Simulation summary

At the r2SCAN meta-GGA level, LaTi2PdAu in I4mm (same cell size and shape as LaTi2PdRh) shows a frequency of the lowest Γ-point optical mode (negative values denote imaginary frequencies) of 98.08 cm-1.
At the r²SCAN+rVV10 level, ScZnIn in F-43m shows an E_form of -0.42 eV atom⁻¹.
At the optB88-vdW level, ordered Sn0.5Ge1.5O3 in R3 (1 GPa) (remark: without LO-TO splitting) shows a highest optical phonon frequency at Γ of 604 cm-1.
At the PET-OMAD-S+D3(BJ) (machine-learned potential) level, ZrO2 in P42/nmc shows a mean phonon thermal conductivity κ_ph at a temperature of 300 K of 7.030 W/m·K, an in-plane (⊥ c) lattice thermal conductivity at room temperature of 7.589 W/m·K, a c-axis lattice thermal conductivity at room temperature of 5.912 W/m·K and a mean phonon thermal conductivity κ_ph at room temperature, excluding phonon-isotope scattering of 7.066 W/m·K. When ZrO2 (P42/nmc) is measured, the thermal conductivity is 2.5 W/(m K) (tetragonal, ceramic, 293 K, Y2O3-stabilised (Y-TZP)), the thermal conductivity is 3 W/(m K) (tetragonal, ceramic, yttria-stabilised (Y-TZP)) and the thermal conductivity is 2.3 W/(m K) (TZP ceramic).
At the HISS level, WTiPd4 in P4/mmm shows a calculated band gap of 0.00 eV.
According to DFT (PBEsol), chalcopyrite-type ZnSnSb2 (+1.2% equibiaxial strain in (001)) has a calculated band gap of 0.00 eV. As measured, unstrained ZnSnSb2 (I-42d) has a band gap of 0.4 eV.
At the WC level, CrB-type ScSi (ε_[010] = -2%, uniaxial) shows a DOS near E_F (about ±0.2 eV) of 0.532 states/eV per atom and an avg. Fermi velocity v_F of 4.216 10⁵ m/s.
According to DFT (PBEsol), V4Cr in I4/m has an elastic stiffness c33 of 328.2 GPa, an elastic stiffness c44 of 19.70 GPa, a polycrystalline Poisson's ratio ν (Hill average) of 0.409, an aggregate compressional wave velocity V_P of 6.261 km/s, a speed of sound (shear waves, polycrystal) of 2.457 km/s and a Debye temperature (elastic) of 356.9 K.
At the HSE06+D3 level, LuAlBr5Cl in P1 shows a density of 4.299 g/cm^3, a mean nearest-neighbour distance of 2.479 Å, a unit-cell edge length a of 6.623 Å, a unit-cell parameter b of 6.762 Å, a lattice parameter c of 6.652 Å and a mean bond length at the Cl site for 2-fold coordination of 2.469 Å.
At the r²SCAN+D3(BJ) level, BiSb3S4Te2 in Cm (ε_[010] = -2%, uniaxial) shows a unit-cell edge length a of 19.41 Å, a unit-cell parameter b of 3.970 Å, a lattice parameter c of 7.139 Å, a density of 5.817 g/cm^3, a mean nearest-neighbour distance of 2.747 Å and a minimum first-shell coordination distance d_min of Bi of 2.789 Å.
According to DFT (PBEsol), KAu2PSe4 in I222 has an electron band mass of 0.65 m_e.
According to MS-B86bl, ordered Mg0.5Zn0.5O in R3m (+3.6% equibiaxial strain in (10-10)) has a volume per atom of 12.7 Å³/atom.
At the PET-OMAD-S (machine-learned potential) level, In2GaAlSb4 in Cm shows an E_form of -0.08 eV atom⁻¹.
At the DFT (PBEsol) level, GaIn2As2Sb in I-4m2 shows a calculated band gap of 0.00 eV.
According to MACE-MPA-0 (machine-learned potential), ScCoAl5 in P4/mmm has a volume per atom of 16.2 Å³/atom.
At the HSE06 hybrid DFT level, NiSi2 in Pnnm shows a volume per atom of 13.3 Å³/atom. When NiSi2 (Fm-3m) is measured, the volume is 13.17 Å³/atom (diffraction).
According to r²SCAN0, NaLi2YP2 in P-3m1 has a calculated band gap of 1.92 eV.
According to B3PW91, KNa2P in Fm-3m has a calculated band gap of 2.27 eV.
According to DFT (PBEsol), CsCaP in P4/nmm (+0.5% equibiaxial strain in (001)) has a calculated E_g (direct) of 1.753 eV.
At the r2SCAN meta-GGA level, BaSeO4 in I41/amd shows a density of 4.373 g/cm^3, a mean nearest-neighbour distance of 1.823 Å, a unit-cell edge length a of 7.810 Å, a lattice parameter c of 6.980 Å and a Ba-site bond length averaged over the 8 nearest neighbours of 2.758 Å.
At the DFT (PBEsol) level, Ag4Hg2Si2Te5Se3 in P1 shows a maximum zone-centre vibrational frequency of the computational cell of 397.1 cm-1, a ΔH_mix relative to Ag2HgSiTe4 (Pmn21) and Ag2HgSiSe4 (Pmn21) of 7.405 meV per atom and a hole effective mass m_h* harmonically averaged over directions of 0.538 m_e.
According to r2SCAN meta-GGA, AuBiW2O8 in P-1 has a Debye temperature (elastic) of 302.4 K.
At the DFT (PBEsol) level, KBiTeSe in R3m shows a maximum zone-centre vibrational frequency of the computational cell of 144.4 cm-1.
At the SCAN level, cubic Ti2C (remark: doubtful: it includes the strain energy of another functional's geometry) shows an E_form of -0.77 eV atom⁻¹.